First-principles data

Sc3Fe2Si3 in Cmcm was studied in r2SCAN, for its lowest face, where its surface energy γ equals 1.32 J m-2 and its electron work function equals 3.22 eV.
Within r2SCAN+rVV10, the nitrogen interstitial in Mg3Te2Se in Cc is found to have a binding energy (BE) of one additional N atom of -2.75 eV, a ΔV on adding one N atom of 7.0 Å3 and a total magnetic moment of the cell with one extra N atom relative to the pristine cell of 1 μB.
C49 zirconium disilicide was studied in r2SCAN, where its volume equals 16.8 Å³ per atom. As measured, ZrSi2 (Cmcm) has a volume of 16.79 Å³/atom (diffraction).
TiTaC2 in P4/mmm was studied in r2SCAN, where its bulk modulus B0 equals 305 GPa.